Compound  Symmetry  Case  Functional  Remark  Result  observed
cesium aluminum silicide CsAlSi  P6_3/mmc, hexagonal  -  GGA-PBEsol  doubtful: the gap is so narrow that the bands may be crossed or inverted  calculated smallest direct gap 0.100 eV  -
ordered Rb0.75K0.25I  Cmmm, orthorhombic  -  GGA-PBEsol  without LO-TO splitting  highest zone-center phonon frequency 103 cm-1  -
Zr2Si3C5  I-4m2, tetragonal  -  r²SCAN  -  calculated band gap 0.0 eV  -
hexagonal CdSe  -  at 2 GPa  WC  -  volume 27 Å³/atom  CdSe (P63mc) at ambient pressure: volume = 28.05 Å³/atom (diffraction)
intermetallic TiPdNiAl  F-43m, cubic  -  r²SCAN  -  volume 14 Å³/atom  -
magnesium zirconium oxide Mg2ZrO4  C2/m, monoclinic  -  SCAN  -  hole mass (harmonic mean over directions) 0.990 m_e  -
Mg2SeTe  R-3m  -0.5% uniaxial strain along [1-100]  GGA-PBEsol  -  calculated smallest direct gap 1.278 eV  -
cesium thallium chloride Cs4TlCl5  I4, tetragonal  -  LDA  -  shear modulus (Hill average) 8.14 GPa; Young's modulus (Hill average) 21.48 GPa; elastic constant C11 42.53 GPa; elastic constant C12 11.52 GPa; elastic constant C13 6.85 GPa  -
BaNiGa  P63/mmc  -  LDA  -  density of states within about 0.2 eV of the Fermi level 0.976 states/eV per atom  -
FeIrCu2  P4mm  -  r²SCAN  not the ground state  density of states within about 0.2 eV of the Fermi level 0.806 states/eV per atom; mean Fermi velocity 3.811 10⁵ m/s; spin polarisation near the Fermi level -5.37 %; largest spin moment on one atom 3.054 μB  -
mercury magnesium sulfide HgMg2S3  Cm, monoclinic  -  RS-DDH  -  calculated band gap 2.5 eV  -
wurtzite ZnSe  -  -1% biaxial strain in the (11-20) plane  LDA  -  energy relative to the unstrained cell 1.522 meV/atom; mean in-plane stress, positive in tension -1.095 GPa  -
MgPbSSe  P4/mmm  on the lattice of MgCdSSe  WC  without LO-TO splitting  highest zone-center phonon frequency 271 cm-1  -
lithium thallium aluminum selenide Li2TlAlSe4  I-4, tetragonal  -3% biaxial strain in the (001) plane  vdW-DF-C09  -  energy relative to the unstrained cell 4.877 meV/atom; mean in-plane stress, positive in tension -1.106 GPa  -
intermetallic Cr2CoAl3  P4/mmm, tetragonal  -  r²SCAN  not the ground state  density 5.150 g/cm³; mean distance to the nearest neighbour 2.551 Å; lattice constant a 2.981 Å; lattice constant c 8.849 Å; mean distance from the Cr site to its 12 nearest neighbours 2.728 Å  -
Ga2Sb2TeS3Se2  P1, triclinic  -  MGGAC  doubtful  mean electron effective mass 0.44 m_e  -
magnesium zirconium nitride MgZrN2  R-3m, rhombohedral  -  r²SCAN  -  volume 11 Å³/atom  -
TiTe2  R3m  -  LDA  -  lowest optical phonon at the zone centre (negative if imaginary) 70.91 cm⁻¹  -
titanium telluride Ti2Te  P6_3/mmc, hexagonal  on the lattice of Pt2Te  SOGGA  -  density of states within about 0.2 eV of the Fermi level 1.266 states/eV per atom; spin polarisation near the Fermi level 3.03 %; largest spin moment on one atom 0.532 μB  -
intermetallic Hf2RhAu3  P4mm, tetragonal  -  HISS  -  volume 18 Å³/atom  -
zinc tin bismuth arsenide Zn2Sn2Bi3As  C2, monoclinic  -  WC  -  density of states within about 0.2 eV of the Fermi level 0.073 states/eV per atom  -
Pb4SSe2Te  R3m, rhombohedral  -  rev-vdW-DF2  without LO-TO splitting  highest zone-center phonon frequency 214 cm-1  -
intermetallic YFe2Zn  R3m, rhombohedral  -  optB86b-vdW  -  net magnetic moment 0.6 μB/atom  -
Zn3HgSSe3  P3m1, trigonal  -  HSE  -  lowest optical phonon at the zone centre (negative if imaginary) 28.54 cm⁻¹  -
tantalum niobium carbide Ta2Nb2C3  R3m, rhombohedral  -  GGA-PBEsol  -  elastic constant C33 507.9 GPa; elastic constant C44 99.20 GPa; Poisson's ratio (Hill average) 0.293; longitudinal speed of sound in a polycrystal 6.405 km/s; transverse speed of sound in a polycrystal 3.463 km/s; elastic Debye temperature 500.2 K  -
Ga5InP4As2  P3m1, trigonal  on the lattice of InAl5P4As2  GW (G0W0 from PBEsol)  -  calculated smallest direct gap 1.074 eV  -
HfSi2C3  P3m1, trigonal  -  GGA-PBEsol  -  lowest optical phonon at the zone centre (negative if imaginary) 77.08 cm⁻¹  -
intermetallic TiMnPt2  I4/mmm, tetragonal  -  SevenNet-l3i5 (machine-learned potential)  -  volume 15 Å³/atom  -
tin lead silicide Sn2PbSi  P3m1, trigonal  -  BEEF-vdW  -  formation energy 0.2 eV/atom  -
SrMg2InSn  I4mm  -  PET-OMAD-S (machine-learned potential)  -  shear modulus (Hill average) 21.65 GPa; Young's modulus (Hill average) 54.55 GPa; elastic constant C11 55.60 GPa; elastic constant C12 27.87 GPa; elastic constant C13 24.77 GPa; elastic constant C33 77.12 GPa  -
B7P2Bi3Sb2  R3m, rhombohedral  at 7.5 GPa  GGA-PBEsol  doubtful: the gap is so narrow that the bands may be crossed or inverted  calculated smallest direct gap 0.316 eV  -
rutile-type ZrO2  P4_2/mnm, tetragonal  at 2 GPa  HSEsol  -  calculated smallest direct gap 5.272 eV  ZrO2 (monoclinic, P21/c) at ambient pressure: smallest direct gap = 5.3 eV (electron energy loss spectroscopy)